* Cu2CaSnSe4 (I-42m): PBEsol atomic volume 25.3 Å³ per atom
* Al3 As1 N1 P1 (No. 156), -0.75% uniaxial strain along [0001]: vdW-DF-cx atomic volume 18.0 Å³ per atom
* Be1 Cu2 Ni1 (No. 123): MACE-MPA-0 (machine-learned potential) atomic volume 10.7 Å³ per atom
* HfVO4 (Cmmm), at 4 GPa: PET-OMat-S (machine-learned potential) atomic volume 11.3 Å³ per atom
* B2 AuMg: PET-OMAD-S (machine-learned potential) atomic volume 17.2 Å³ per atom [lab value: volume = 17.48 Å³/atom (diffraction)]
* rhombohedral Bi (R-3m): LDA atomic volume 33.9 Å³ per atom [lab value: volume = 35.38 Å³/atom (diffraction)]
* C1 Hf1 N2 Ti2 (No. 15): PBEsol atomic volume 10.3 Å³ per atom
* Hg3 S4 Sn1 (No. 123): rev-vdW-DF2 atomic volume 21.8 Å³ per atom